{"compound": "MgCu2-type Pt2Y", "method": "DFT (PBE)", "computed band gap [eV]": 0.0, "measured": "band gap = 0 eV (C15, a metal, no gap)"}
{"compound": "AlGaN2", "space_group": "Cm, #8", "system": "biaxial ε∥ = -2%, (100) plane", "method": "PBE0@PBE", "computed band gap [eV]": 5.1}
{"compound": "zinc-blende BP", "method": "PBEsol0", "computed band gap [eV]": 2.6, "measured": "band gap = 2.0 eV (300 K)"}
{"compound": "Hf3O8Ti", "space_group": "I-42m, #121", "method": "GW (G0W0@PBE)", "computed band gap [eV]": 5.4}
{"compound": "HfSeTe", "system": "two-dimensional crystal, ε_biax = +3.6% in plane", "method": "DFT (PBEsol)", "remark": "doubtful: the gap is so narrow that the bands may be crossed or inverted", "computed band gap [eV]": 0.1}
{"compound": "matlockite (ClFPb)", "method": "HSE06@PBE", "computed band gap [eV]": 4.4, "measured": "band gap = 5.2 eV (single crystal, reflection spectroscopy)"}
{"compound": "Al3GaO6", "space_group": "R-3, #148", "method": "DFT (PBEsol)", "computed band gap [eV]": 4.6, "measured": "Al3GaO6 (alloy, R-3c): band gap = 7.88 eV (film, XPS energy-loss onset)"}
{"compound": "MgCd", "space_group": "P3m1", "system": "+4.5% biaxial strain in the (0001) plane", "method": "PBE+SOC", "computed band gap [eV]": 0.0}
{"compound": "AlGa2N4Sc", "space_group": "Pm, #6", "system": "uniaxial strain ε = +2% along [010]", "method": "hybrid DFT (HSE06)", "remark": "doubtful: the k-points may have missed a band edge, or a crossing of bands", "computed band gap [eV]": 3.8}
{"compound": "Al2Si2Sr", "space_group": "P-3m1, #164", "system": "at a pressure of 1 GPa", "method": "TPSS", "computed band gap [eV]": 0.0}
{"compound": "S3SeW2", "space_group": "P-6m2, #187", "system": "with the lattice vectors of Zr2S3Se", "method": "rev-vdW-DF2", "computed band gap [eV]": 0.0}
{"compound": "Sn3Ge3N8", "space_group": "R3", "method": "vdW-DF-cx", "computed band gap [eV]": 0.7}
{"compound": "Mo", "space_group": "Im-3m", "system": "+1.2% uniaxial strain along [111]", "method": "DFT (PBEsol)", "computed band gap [eV]": 0.0, "measured": "unstrained Mo (Im-3m): band gap = 0 eV (a metal, no gap)"}
{"compound": "InPS2Te2", "space_group": "C2, #5", "method": "GW (G0W0@PBE)", "computed band gap [eV]": 0.8}
{"compound": "GeN8Sn5", "space_group": "F-43m, #216", "system": "uniaxial strain ε = -1.5% along [001]", "method": "DFT (PBEsol)", "computed band gap [eV]": 0.4}
{"compound": "Ba2O6SnTi", "space_group": "P4/mmm, #123", "system": "+2.4% biaxial strain parallel to (001), zero out-of-plane strain", "method": "DFT (PBEsol)", "computed band gap [eV]": 2.0}
{"compound": "O6Pb2TiZr", "space_group": "P4mm, #99", "method": "hybrid DFT (HSE06)", "computed band gap [eV]": 3.5}
{"compound": "Co6TaGeSi", "space_group": "P-6", "system": "spins ferromagnetic", "method": "DFT (PBEsol)", "computed band gap [eV]": 0.0}
{"compound": "P-AuBr", "method": "HSE06@PBE", "computed band gap [eV]": 2.4}
{"compound": "O9Pb3Ti2Zr", "space_group": "Cmmm, #65", "method": "DFT (PBEsol)", "computed band gap [eV]": 2.0}
{"compound": "Ba2Bi2Zn", "space_group": "Ibam, #72", "method": "PBE+D4", "computed band gap [eV]": 0.0}
{"compound": "HfWO5", "space_group": "I4mm", "system": "at 20 GPa", "method": "hybrid DFT (HSE06)", "computed band gap [eV]": 2.9}
{"compound": "NbO9Sr3Ti2", "space_group": "P4/mmm, #123", "method": "rev-vdW-DF2+U", "computed band gap [eV]": 0.0}
{"compound": "Ga2Ge2Te5", "space_group": "P-3m1, #164", "system": "biaxial ε∥ = -0.8%, (0001) plane", "method": "DFT (LDA)", "computed band gap [eV]": 0.0}
{"compound": "Pd2Ga", "space_group": "P-62m", "system": "on the lattice of Ag2Ga", "method": "DFT (r2SCAN)", "computed band gap [eV]": 0.0}
{"compound": "paraelectric LiNbO3", "space_group": "R-3c", "method": "DFT (PBE)", "computed band gap [eV]": 2.6, "measured": "LiNbO3 (R3c): band gap = 3.9 eV"}
{"compound": "B7N8Sb", "space_group": "Cm, #8", "system": "uniaxial strain ε = +1.5% along [010]", "method": "GFN1-xTB (tight binding)", "computed band gap [eV]": 0.7}
{"compound": "HLiS", "space_group": "Pmc2_1, #26", "system": "uniaxial strain ε = -2% along [010]", "method": "TASK", "computed band gap [eV]": 4.9}
{"compound": "ReFePdNi5", "space_group": "P4/mmm", "method": "AM05", "computed band gap [eV]": 0.0}
{"compound": "BC2InNa2", "space_group": "P-6m2, #187", "method": "DFT (PBE)", "computed band gap [eV]": 0.0}
{"compound": "TiWAl", "space_group": "P-6m2", "system": "at 7.5 GPa", "method": "DFT (PBEsol)", "computed band gap [eV]": 0.0}
{"compound": "stannite CdCu2GeSe4", "system": "biaxial ε∥ = -2.4%, (001) plane", "method": "r²SCAN+D3(BJ)", "computed band gap [eV]": 0.2, "measured": "unstrained CdCu2GeSe4 (I-42m): band gap = 1.29 eV (300 K)"}